Computed values

Q: What does sX-LDA give for a C-on-N substitution (C_N) in cubic antiperovskite copper palladium nitride (on 1 of 8 sublattice sites)?
A: The density of states within about 0.4 eV of the Fermi level is 0.080 states/eV per atom.

Q: What does DFT (PBEsol) give for a W-on-Ta substitution (W_Ta) (14-fold site) in Cu2Ta3 (space group No. 139) (with 6.67% tungsten)?
A: The density of states within about 0.4 eV of the Fermi level is 0.535 states/eV per atom.

Task: estimate the HISS+SOC result for ordered In0.75Ga0.25Sb (space group No. 38).
Answer: theoretical band gap 0.47 eV

Task: estimate the HSE06+D3(BJ) result for SnZrHf2S8 (space group No. 12).
Answer: theoretical smallest direct gap 1.804 eV and hole mass (harmonic mean over directions) 0.784 m_e

Experimentally, In2O3 (D5_3, Ia-3) has a density of 7.179 g/cm³.
Q: What does r2SCAN meta-GGA give for In2O3 (indium(III) oxide) (space group No. 12)?
A: The lattice constant a is 12.14 Å, the lattice constant b is 3.313 Å, the lattice constant c is 6.876 Å, the density is 6.949 g/cm³, the mean distance to the nearest neighbour is 2.090 Å and the β of the conventional cell is 106.3 °.

Q: What does revPBE0 give for SiC2N4 (space group No. 224) (remark: doubtful: the step to a band edge, which was taken from another method's bands, may not hold here)?
A: The theoretical widest gap near the Fermi level is 6.333 eV and the theoretical gap between filled and empty levels is 6.333 eV.

Q: What does BLYP give for the (100) surface of HfCrSi (space group Pnma) (13.3 Å film)?
A: The net moment is 0.27 μB per atom.

Task: estimate the r2SCAN meta-GGA result for an As-on-Sn substitution (As_Sn) in Sn2ZnCa4 (space group No. 166) (on 1 of 8 sublattice sites) (remark: doubtful: two programs disagree under PBEsol).
Answer: net spin moment of the cell 1 μB

Q: What does r2SCAN meta-GGA give for a neutral Y-site vacancy (V_Y) (next to 1 Ga and 7 Zn) in GaZn3Y4 (space group No. 166) (32-atom cell, chemical potentials of the pure elements)?
A: The defect formation energy is 2.42 eV.

Task: estimate the DFT-LDA result for GaAlIn2Sc8 (space group No. 44).
Answer: density of states within about 0.4 eV of the Fermi level 1.197 states/eV per atom

Q: What does BEEF-vdW give for CuSnBiSe3 (space group P21/m)?
A: The theoretical band gap is 0.81 eV.

Q: What does DFT (PBEsol) give for the (101) surface of Ge2Si (space group I41/amd) (7.7 Å film, hydrogen-capped)?
A: The theoretical band gap is 1.17 eV.

Q: What does r2SCAN meta-GGA give for a W-on-Ti substitution (W_Ti) in Fe3Ti2Sc (space group No. 123) (on 1 of 8 sublattice sites)?
A: The lattice constant a is 2.979 Å, the lattice constant c is 9.063 Å, the mean distance from the doped site to its 8 nearest neighbours is 2.519 Å and the change in volume per atom is 0.489 %.

Experiment gives Sn6Mn6Hf (P6/mmm) an ordered moment of 2.18 μB (powder, for Mn, 2 K, neutron diffraction).
Q: What does AM05 give for Sn6Mn6Hf (space group No. 191)?
A: The density of states within about 0.4 eV of the Fermi level is 0.562 states/eV per atom, the spin polarisation near the Fermi level is 0.51 % and the largest spin moment on one atom is 2.198 μB.

Q: What does DFT (PBEsol) give for NiCo2Ta (space group No. 119)?
A: The elastic constant C12 is 220.1 GPa, the elastic constant C13 is 188.6 GPa, the elastic constant C33 is 379.1 GPa, the elastic constant C44 is 148.4 GPa, the largest spin moment on one atom is 0.900 μB and the Poisson's ratio (Hill average) is 0.298.

Task: estimate the DFT-LDA result for an In3Zn2(100) slab (space group No. 127) (film thickness 10.8 Å).
Answer: work function 4.17 eV